Computed values

PdZnAl4 [I422] / DFT-PBE / unit cell dimension a: 6.216 angstrom / lattice constant c: 5.055 angstrom
FeAsS [P21/c] / DFT-PBEsol / unit cell dimension a: 5.655 angstrom / lattice parameter b: 5.587 angstrom / lattice constant c: 5.678 angstrom [measured: a = 5.761, b = 5.684, c = 5.767 Å (single crystal, 298 K, single-crystal X-ray diffraction, on the paper's own axes)]